When Ag3FeF7 (Cmmm) is calculated with DFT (PBEsol), the D(E) averaged from about 0.4 eV below to about 0.4 eV above E_F is 0.542 states/eV per atom, the spin polarization near the Fermi level is 35.93 % and the largest local spin magnetic moment μ_spin is 3.981 Bohr magnetons.
When WCo2Si3 (P-4m2) is calculated with hybrid DFT (HSE06) (remark: doubtful: it includes the strain energy of another functional's geometry), the heat of formation is -0.2 eV atom⁻¹.
We ran PET-OMAD-S (machine-learned potential) on NbMoAs3 (C2/m) (under biaxial strain of -2.4% in the (100) plane) and found that its strain energy is 14.04 meV per atom and its mean in-plane stress (negative in compression) is -5.715 GPa.
When Al2PtCo (P1) is calculated with PBEsol+DMFT, the long-time d-shell moment in the paramagnet (maximum over sites) is 0.441 Bohr magnetons, the largest equal-time local magnetic moment of any d shell is 1.395 Bohr magnetons and the effective mass enhancement is 1.522.
When LuKO2 (P6_3/mmc) (P = 10 GPa) is calculated with DFT (r2SCAN), the stiffness matrix element C33 is 228.4 GPa, the stiffness matrix element C44 is 57.11 GPa, the Hill-averaged Poisson ratio is 0.276, the speed of sound (longitudinal, polycrystalline) is 5.707 km/s, the polycrystalline transverse sound velocity is 3.175 km/s and the θ_D from elastic constants is 436.5 K.
When IrCo5 (P4/mmm) (under biaxial strain of -1.5% in the (001) plane) is calculated with OFR2, the D(E) averaged from about 0.2 eV below to about 0.2 eV above E_F is 1.214 states/eV per atom, the spin polarization near the Fermi level is -46.90 % and the largest local spin magnetic moment μ_spin is 1.735 Bohr magnetons.
When C20H14N2O8 (P-1) (at 4 GPa) is calculated with rVV10, the wavenumber of the lowest-lying optical phonon at the Brillouin zone centre (negative if imaginary) is 57.41 1/cm.
We ran DFT (PBEsol) on SnBaK2I6 (R3) (P = 2 GPa) (remark: doubtful) and found that its harmonic average of the effective mass of holes over crystal directions is 1.662 m_0.
We ran DFT (PBEsol) on IrMn2O4 (Imma) (Imma ordering, 46% unlike pairs) (remark: not the ground state) and found that its heat of formation is -1.0 eV atom⁻¹.
When TaCo4Cu (F-43m) (+3% biaxial strain in the (001) plane) is calculated with DFT (LDA), the D(E) averaged from about 0.2 eV below to about 0.2 eV above E_F is 1.383 states/eV per atom, the spin polarization near the Fermi level is -54.32 % and the largest local spin magnetic moment μ_spin is 0.803 Bohr magnetons.
When C5H5FBrN (P2_1/m) (P = 1.5 GPa) is calculated with DD-r2SCANH, the calculated min. direct gap is 5.063 eV.
When NaMgSbI6 (P312) is calculated with SevenNet-l3i5+D3(BJ) (machine-learned potential), the wavenumber of the lowest-lying optical phonon at the Brillouin zone centre (negative if imaginary) is 23.61 1/cm.
When WNbS3Se (P3m1) is calculated with r2SCAN-L, the D(E) averaged from about 0.4 eV below to about 0.4 eV above E_F is 0.385 states/eV per atom.
We ran DFT (PBEsol) on CrSi2 (P4/mmm) (remark: not the ground state; without LO-TO splitting) and found that its maximum zone-center phonon frequency (no LO-TO splitting) is 461 1/cm. In experiments on CrSi2 (P6422), the highest zone-centre phonon is 456 cm⁻¹ (single crystal, 295 K, circularly polarised Raman).
When PbGe9 (I-4m2) ((100)-plane biaxial strain: +1%, cell clamped out of plane) is calculated with DFT (r2SCAN), the mean nearest-neighbour (NN) spacing is 2.511 Å, the minimum first-shell distance around Pb is 2.685 Å and the distance from lead to the furthest atom in its first coordination sphere is 2.687 Å.
We ran DFT (r2SCAN) on AgPSe (Pnma) (under biaxial strain of -0.8% in the (001) plane) and found that its distance from phosphorus to the furthest atom in its first coordination sphere is 2.398 Å and its ε_⊥ (normal to the (001) plane) is 0.876 %.
When Ni3N (P6322) (+3% biaxial strain in the (10-10) plane, other dimensions held) is calculated with DFT (r2SCAN), the mean nearest-neighbour (NN) spacing is 1.885 Å, the minimum first-shell distance around Ni is 1.885 Å and the distance from nickel to the furthest atom in its first coordination sphere is 1.899 Å.
When HfRb4S4 (I-42m) (P = 2 GPa) is calculated with DFT (PBEsol), the calculated min. direct gap is 2.818 eV.
When AgPt5 (P-62m) is calculated with optB88-vdW, the cell volume per atom is 16 A^3/atom.
We ran hybrid DFT (HSE06) on In2PdBr4Cl2 (I4/mmm) (uniaxial [001] strain of -1.5%) and found that its cell volume per atom is 30 A^3/atom.
We ran DFT (PBEsol) on AgMnF6 (R-3) and found that its heat of formation is -1.9 eV atom⁻¹.
We ran DFT (PBEsol) on AuSbS2 (Pnma) (P = 3 GPa) and found that its CBM effective mass is 0.40 m_0.
When PdNa2Se2 (Cmc2_1) is calculated with DFT (r2SCAN), the heat of formation is -1.0 eV atom⁻¹.
When Ru6PtNi2 (P-3m1) (at 6 GPa) is calculated with TASK, the calculated band gap E_g is 0.0 eV.
We ran DFT (PBEsol) on InHg2NaS4 (Cm) (constrained to the AgHg2InS4 lattice) and found that its calculated min. direct gap is 0.495 eV.
We ran hybrid DFT (HSE06) on ordered In0.8Al0.2N (Cm) ((001)-plane biaxial strain: -1.5%, cell clamped out of plane) and found that its calculated min. direct gap is 1.203 eV.
When Cu3Mg2SbO6 (R-3c) is calculated with DFT (PBEsol), the CBM effective mass is 0.69 m_0.
We ran SCAN on Sn3Ge2SiN8 (R3m) and found that its calculated min. direct gap is 1.037 eV.
When La2GeCl2 (R-3m) (under biaxial strain of +1.6% in the (0001) plane) is calculated with HSE06+D3, the CBM effective mass is 0.43 m_0.
We ran DFT (PBEsol) on SrHfO3 (Cmcm) (+1% uniaxial strain along [100]) and found that its cell volume per atom is 21 A^3/atom.
When EuCsTe2 (P6_3/mmc) (uniaxial [0001] strain of -2.4%) is calculated with PBEsol+SOC, the D(E) averaged from about 0.2 eV below to about 0.2 eV above E_F is 1.367 states/eV per atom, the largest local spin magnetic moment μ_spin is 6.318 Bohr magnetons and the maximum absolute site-resolved orbital moment m_orb is 0.616 Bohr magnetons.
When AlFe4Co8Si3 (Pm-3m) (under biaxial strain of -1.5% in the (001) plane) is calculated with DFT (PBEsol), the D(E) averaged from about 0.4 eV below to about 0.4 eV above E_F is 0.954 states/eV per atom, the spin polarization near the Fermi level is -61.20 %, the largest local spin magnetic moment μ_spin is 2.704 Bohr magnetons, the strain energy is 3.546 meV per atom and the mean in-plane stress (negative in compression) is -2.949 GPa.